DFT results

aluminium orthovanadate in Cmcm, orthorhombic
functional: r²SCAN
aggregate shear-wave velocity V$_{S}$: 4.541 km s⁻¹
Debye temperature from elastic constants: 679.2 K

L21 NbRu$_{2}$Al, +1% equibiaxial strain in (001)
functional: r²SCAN
mean atomic volume: 14.8 Å3/atom
experiment: unstrained NbRu2Al (Fm-3m): volume 14.43 Å³/atom (diffraction)

ScMoCr4 in F-43m
functional: GGA-PBEsol
Hill-averaged Poisson ratio: 0.339
longitudinal sound speed in the polycrystalline material: 6.721 km s⁻¹
aggregate shear-wave velocity V$_{S}$: 3.320 km s⁻¹
Debye temperature from elastic constants: 467.6 K

CsIBr$_{6}$ in R$\bar{3}$m, rhombohedral
functional: r²SCAN
mass density: 4.018 g/cm^3
average nearest-neighbour interatomic distance: 2.820 Å
length of lattice vector a: 10.71 Å
lattice parameter c: 9.231 Å
average first-shell bond length around the Br site: 2.690 Å

Li3ReO4 in I-42m, at 10 GPa
functional: GW (G₀W₀@r2SCAN)
theoretical E$_{g}$^dir: 2.001 eV

NaLiAg$_{2}$HfS$_{4}$ in P$\bar{4}$2m, tetragonal, -2% equibiaxial strain in (001)
functional: GGA-PBEsol
theoretical E$_{gap}$: 1.71 eV

Ta$_{3}$Pd$_{2}$ in I4/mmm, tetragonal
functional: HSE
DOS within ~0.2 eV of E$_{F}$: 0.510 states/eV per atom

BaMgCu$_{2}$P$_{2}$ in P$\bar{3}$m1, trigonal, ε$_{biax}$ = +1% in the (11$\bar{2}$0) plane, all other strains zero
functional: PET-MAD-S 1.6 (machine-learned potential)
remark: without LO-TO splitting
top zone-centre optical mode: 264 cm-1

Fr$_{2}$K$_{2}$OCl$_{2}$ in I4/mmm, tetragonal
functional: r²SCAN
remark: doubtful
m$_{h}$* (harmonic average over directions): 1.777 m₀

Cs$_{2}$SCl$_{4}$Br$_{2}$ in I4/mmm, tetragonal
functional: WC
remark: doubtful: it includes the strain energy of another functional's geometry
ΔH$_{f}$: -1.10 eV atom⁻¹

Rb$_{2}$GeCl$_{5}$Br in I4mm, tetragonal
functional: PET-OMAD-S (machine-learned potential)
mean atomic volume: 27.8 Å3/atom

Mg$_{2}$CdHgZn$_{2}$Te$_{6}$ in P2, monoclinic, +2.4% equibiaxial strain in (001)
functional: TPSSh
theoretical E$_{g}$^dir: 1.103 eV

NaAsTi$_{2}$O$_{6}$ in C2/m, monoclinic
functional: MACE-MPA-0 (machine-learned potential)
mean atomic volume: 14.2 Å3/atom

BaRuCoAs$_{2}$ in I$\bar{4}$m2, tetragonal
functional: DFT-LDA
mean atomic volume: 19.5 Å3/atom

ordered Ba$_{0.5}$Ca$_{0.5}$InAs$_{0.5}$P$_{0.5}$ in C2/m, monoclinic
functional: r²SCAN
average In-site bond length (3 nearest neighbors): 2.766 Å

InAl$_{2}$PAs$_{2}$ in Imm2, orthorhombic
functional: TPSSh
theoretical E$_{gap}$: 2.12 eV